{"formula": "In2AuNi", "sg": "P2/m, No. 10", "case": "+0.75% biaxial strain parallel to (100)", "xc": "DFT-PBEsol", "a-axis lattice constant [Å]": 5.524, "unit cell dimension b [Å]": 4.512, "c lattice constant [Å]": 9.372, "density [g/cc]": 10.35, "mean nearest-neighbour distance [Å]": 2.665, "min. In–1NN distance [Å]": 2.632}
{"formula": "RuO2", "sg": "P42/mnm", "xc": "DFT-PBEsol", "a-axis lattice constant [Å]": 4.466, "c lattice constant [Å]": 3.094, "density [g/cc]": 7.160, "mean nearest-neighbour distance [Å]": 1.933, "minimum nearest-neighbour distance for Ru [Å]": 1.933, "expt.": "a = 4.51, c = 3.11 Å (tetragonal), density 7.05 g/cm³ (tetragonal, 298 K)"}
{"formula": "Bi4Se3Te3", "sg": "Pm, No. 6", "xc": "DFT-PBEsol", "a-axis lattice constant [Å]": 11.75, "unit cell dimension b [Å]": 4.219, "c lattice constant [Å]": 12.39, "density [g/cc]": 7.867, "mean nearest-neighbour distance [Å]": 2.870, "lattice angle β of the conventional cell [°]": 90.88}
{"formula": "SiGeO4", "sg": "I41md, No. 109", "xc": "DFT-PBEsol", "a-axis lattice constant [Å]": 6.099, "c lattice constant [Å]": 5.568, "density [g/cc]": 5.283, "mean nearest-neighbour distance [Å]": 1.788, "min. Ge–1NN distance [Å]": 1.869, "longest center-to-vertex distance in the Ge coordination polyhedron [Å]": 1.882}
{"formula": "Al3IrRu4NbTi", "sg": "Amm2, No. 38", "case": "-0.75% biaxial strain parallel to (100)", "xc": "DFT (r2SCAN)", "a-axis lattice constant [Å]": 3.093, "unit cell dimension b [Å]": 4.285, "c lattice constant [Å]": 21.18, "density [g/cc]": 9.683, "mean nearest-neighbour distance [Å]": 2.559, "min. Ti–1NN distance [Å]": 2.497}
{"formula": "SnZnO2", "sg": "P4/nmm, No. 129", "case": "at 4 GPa", "xc": "rev-vdW-DF2", "a-axis lattice constant [Å]": 3.907, "c lattice constant [Å]": 8.423, "density [g/cc]": 5.580, "mean nearest-neighbour distance [Å]": 2.121, "min. Sn–1NN distance [Å]": 2.249, "longest center-to-vertex distance in the Sn coordination polyhedron [Å]": 2.249}
{"formula": "Mo2Ta2S5Se3", "sg": "Pm, No. 6", "xc": "PBE+D3(BJ)", "a-axis lattice constant [Å]": 5.674, "unit cell dimension b [Å]": 3.278, "c lattice constant [Å]": 12.25, "density [g/cc]": 6.932, "mean nearest-neighbour distance [Å]": 2.455, "lattice angle β of the conventional cell [°]": 90.68}
{"formula": "SnNbBa2O6", "sg": "P4/mmm, No. 123", "case": "+0.8% biaxial strain parallel to (110)", "xc": "DFT-PBE", "a-axis lattice constant [Å]": 4.200, "c lattice constant [Å]": 8.512, "density [g/cc]": 6.440, "mean nearest-neighbour distance [Å]": 2.231, "min. Ba–1NN distance [Å]": 2.956, "longest center-to-vertex distance in the Ba coordination polyhedron [Å]": 2.996}
{"formula": "HfTiCN", "sg": "R3m, No. 160", "xc": "DFT-PBE", "a-axis lattice constant [Å]": 3.154, "c lattice constant [Å]": 15.40, "density [g/cc]": 9.477, "mean nearest-neighbour distance [Å]": 2.208}
{"formula": "ZrBaO2", "sg": "R3m, No. 160", "case": "uniaxially strained by -1% along [0001]", "xc": "DFT-PBE", "a-axis lattice constant [Å]": 3.750, "c lattice constant [Å]": 20.54, "density [g/cc]": 5.189, "mean nearest-neighbour distance [Å]": 2.181, "min. Ba–1NN distance [Å]": 2.627, "longest center-to-vertex distance in the Ba coordination polyhedron [Å]": 2.627}
{"formula": "WV8Ta3", "sg": "R3m, No. 160", "xc": "DFT-PBE", "a-axis lattice constant [Å]": 5.017, "c lattice constant [Å]": 24.62, "density [g/cc]": 10.53, "mean nearest-neighbour distance [Å]": 2.644, "min. V–1NN distance [Å]": 2.494, "longest center-to-vertex distance in the V coordination polyhedron [Å]": 2.531}
{"formula": "half-Heusler SnAuMg", "sg": "F-43m, No. 216", "case": "at 1.5 GPa", "xc": "DFT-PBE", "a-axis lattice constant [Å]": 6.465, "density [g/cc]": 8.357, "mean nearest-neighbour distance [Å]": 2.799, "min. Au–1NN distance [Å]": 2.799, "longest center-to-vertex distance in the Au coordination polyhedron [Å]": 2.799, "volumetric strain [%]": -2.062, "expt.": "SnAuMg (F-43m) at ambient pressure: a = 6.41 Å (diffraction)"}
{"formula": "Zn3Cd3Mg2O8", "sg": "P3m1, No. 156", "xc": "DFT-PBEsol", "a-axis lattice constant [Å]": 3.354, "c lattice constant [Å]": 22.04, "density [g/cc]": 5.489, "mean nearest-neighbour distance [Å]": 2.004, "min. Cd–1NN distance [Å]": 2.152, "longest center-to-vertex distance in the Cd coordination polyhedron [Å]": 2.208}
{"formula": "chromium(III) telluride (Cr2Te3)", "sg": "P-31c, No. 163", "xc": "DFT-PBEsol", "a-axis lattice constant [Å]": 6.762, "c lattice constant [Å]": 11.95, "density [g/cc]": 6.831, "mean nearest-neighbour distance [Å]": 2.683, "expt.": "a = 6.787, c = 12.059 Å (trigonal Cr2S3 type, first of three samples), density 7 g/cm³"}
{"formula": "AgCuBr2", "sg": "R3m, No. 160", "case": "uniaxially strained by -2% along [0001]", "xc": "DFT-PBEsol", "a-axis lattice constant [Å]": 4.104, "c lattice constant [Å]": 20.63, "density [g/cc]": 5.482, "mean nearest-neighbour distance [Å]": 2.478, "min. Cu–1NN distance [Å]": 2.424, "longest center-to-vertex distance in the Cu coordination polyhedron [Å]": 2.460}
{"formula": "cotunnite (lead chloride)", "sg": "Pnma, No. 62", "case": "+3% biaxial strain parallel to (001)", "xc": "DFT (r2SCAN)", "a-axis lattice constant [Å]": 7.889, "unit cell dimension b [Å]": 4.686, "c lattice constant [Å]": 8.926, "density [g/cc]": 5.598, "mean nearest-neighbour distance [Å]": 2.833, "min. Pb–1NN distance [Å]": 2.790, "expt.": "PbCl2 (Pnma): a = 7.608, b = 4.525, c = 9.03 Å (diffraction, on the paper's own axes); unstrained PbCl2 (cotunnite, Pnma): density 5.8 g/cm³"}
{"formula": "SnSiO4", "sg": "F222, No. 22", "xc": "DFT-PBE", "a-axis lattice constant [Å]": 5.180, "unit cell dimension b [Å]": 10.17, "c lattice constant [Å]": 16.21, "density [g/cc]": 3.280, "mean nearest-neighbour distance [Å]": 1.736, "min. O–1NN distance [Å]": 1.626}
{"formula": "wurtzite gallium arsenide", "sg": "P63mc, No. 186", "xc": "DFT-PBEsol", "a-axis lattice constant [Å]": 4.011, "c lattice constant [Å]": 6.610, "density [g/cc]": 5.218, "mean nearest-neighbour distance [Å]": 2.461, "expt.": "a = 3.989, c = 6.564 Å (powder); GaAs (cubic, F-43m): density 5.32 g/cm³ (298 K)"}
{"formula": "Nb2TiHfN4", "sg": "Pmm2, No. 25", "xc": "DFT (r2SCAN)", "a-axis lattice constant [Å]": 3.008, "unit cell dimension b [Å]": 5.422, "c lattice constant [Å]": 5.196, "density [g/cc]": 9.173, "mean nearest-neighbour distance [Å]": 2.184}
{"formula": "zinc-blende CdTe", "sg": "F-43m", "case": "+0.5% uniaxial strain along [111]", "xc": "DFT-PBEsol", "a-axis lattice constant [Å]": 6.498, "density [g/cc]": 5.811, "mean nearest-neighbour distance [Å]": 2.813, "min. Te–1NN distance [Å]": 2.813, "longest center-to-vertex distance in the Te coordination polyhedron [Å]": 2.816, "mean lateral strain ε_lat [%]": -0.148, "expt.": "unstrained CdTe (cubic, F-43m): density 5.85 g/cm³; unstrained CdTe (zinc blende, F-43m): a = 6.483 Å"}
{"formula": "dizirconium silicide (Zr2Si)", "sg": "I4/mcm, No. 140", "case": "+1.5% biaxial strain parallel to (001)", "xc": "DFT-PBEsol", "a-axis lattice constant [Å]": 6.658, "c lattice constant [Å]": 5.215, "density [g/cc]": 6.049, "mean nearest-neighbour distance [Å]": 2.754, "min. Zr–1NN distance [Å]": 2.827, "longest center-to-vertex distance in the Zr coordination polyhedron [Å]": 3.548, "expt.": "unstrained Zr2Si (tetragonal, I4/mcm): a = 6.612 Å, density 5.99 g/cm³ (theoretical density)"}
{"formula": "ZrTiO4", "sg": "R-3m, No. 166", "case": "at 3 GPa", "xc": "DFT-PBEsol", "a-axis lattice constant [Å]": 3.496, "c lattice constant [Å]": 16.73, "density [g/cc]": 5.713, "mean nearest-neighbour distance [Å]": 2.080, "min. Ti–1NN distance [Å]": 2.036, "longest center-to-vertex distance in the Ti coordination polyhedron [Å]": 2.110, "expt.": "ZrTiO4 (orthorhombic, Pbcn) at ambient pressure: density 5.15 g/cm³ (theoretical density from unit cell)"}
{"formula": "C15 YFe2", "sg": "Fd-3m", "case": "-4.5% biaxial strain in the (111) plane", "xc": "DFT-PBE", "a-axis lattice constant [Å]": 7.152, "density [g/cc]": 7.319, "mean nearest-neighbour distance [Å]": 2.626, "min. Y–1NN distance [Å]": 2.893, "longest center-to-vertex distance in the Y coordination polyhedron [Å]": 3.207, "ε_zz (z normal to the (111) plane) [%]": 3.732, "expt.": "unstrained YFe2 (MgCu2 type, Fd-3m): a = 7.356 Å"}
{"formula": "Co17Th2", "sg": "R-3m, No. 166", "case": "uniaxially strained by -3% along [11-20]", "xc": "DFT-PBEsol", "a-axis lattice constant [Å]": 8.260, "c lattice constant [Å]": 12.08, "density [g/cc]": 10.46, "mean nearest-neighbour distance [Å]": 2.385, "min. Co–1NN distance [Å]": 2.318, "longest center-to-vertex distance in the Co coordination polyhedron [Å]": 2.984}
{"formula": "MoW3Se8", "sg": "Imm2, No. 44", "case": "-1.5% biaxial strain parallel to (010)", "xc": "PBE+D3(BJ)", "a-axis lattice constant [Å]": 3.231, "unit cell dimension b [Å]": 25.70, "c lattice constant [Å]": 5.597, "density [g/cc]": 9.142, "mean nearest-neighbour distance [Å]": 2.525, "min. Mo–1NN distance [Å]": 2.521}
{"formula": "CaCNSb", "sg": "R3m, No. 160", "case": "at 1.5 GPa", "xc": "DFT-PBEsol", "a-axis lattice constant [Å]": 4.129, "c lattice constant [Å]": 17.44, "density [g/cc]": 3.635, "mean nearest-neighbour distance [Å]": 1.722, "min. Ca–1NN distance [Å]": 2.474, "longest center-to-vertex distance in the Ca coordination polyhedron [Å]": 2.474}
{"formula": "lanthanum oxytelluride (La2O2Te)", "sg": "I4/mmm, No. 139", "xc": "DFT-PBE", "a-axis lattice constant [Å]": 4.136, "c lattice constant [Å]": 13.20, "density [g/cc]": 6.436, "mean nearest-neighbour distance [Å]": 2.632, "expt.": "a = 4.123, c = 13.096 Å (X-ray diffraction)"}
{"formula": "Co2Mg9Ca", "sg": "P6/mmm, No. 191", "case": "uniaxially strained by +0.8% along [1-100]", "xc": "DFT-PBEsol", "a-axis lattice constant [Å]": 8.832, "c lattice constant [Å]": 3.941, "density [g/cc]": 2.362, "mean nearest-neighbour distance [Å]": 2.717, "min. Mg–1NN distance [Å]": 2.541, "longest center-to-vertex distance in the Mg coordination polyhedron [Å]": 3.278}
{"formula": "SiGe2N4", "sg": "P21/m, No. 11", "xc": "DFT-PBEsol", "a-axis lattice constant [Å]": 7.913, "unit cell dimension b [Å]": 3.035, "c lattice constant [Å]": 7.944, "density [g/cc]": 4.588, "mean nearest-neighbour distance [Å]": 1.784, "lattice angle β of the conventional cell [°]": 119.5}
{"formula": "AlGaP2", "sg": "R3m, No. 160", "case": "+1% biaxial strain parallel to (11-20)", "xc": "DFT-PBE", "a-axis lattice constant [Å]": 3.918, "c lattice constant [Å]": 77.02, "density [g/cc]": 3.112, "mean nearest-neighbour distance [Å]": 2.390, "min. P–1NN distance [Å]": 2.387, "longest center-to-vertex distance in the P coordination polyhedron [Å]": 2.408}
{"formula": "phosphorus triiodide (PI3)", "sg": "P63, No. 173", "xc": "r2SCAN+D3(BJ)", "a-axis lattice constant [Å]": 7.103, "c lattice constant [Å]": 7.387, "density [g/cc]": 4.236, "mean nearest-neighbour distance [Å]": 2.474, "expt.": "a = 7.12, c = 7.43 Å (hexagonal, single crystal, rotating-crystal X-ray diffraction), density 4.18 g/cm³ (hexagonal, X-ray density)"}
{"formula": "MgLa2Ge2", "sg": "P4/mbm", "xc": "DFT-PBEsol", "a-axis lattice constant [Å]": 7.525, "c lattice constant [Å]": 4.448, "density [g/cc]": 5.899, "mean nearest-neighbour distance [Å]": 2.855, "min. La–1NN distance [Å]": 3.094, "longest center-to-vertex distance in the La coordination polyhedron [Å]": 3.913, "expt.": "a = 7.591, c = 4.486 Å (powder X-ray diffraction)"}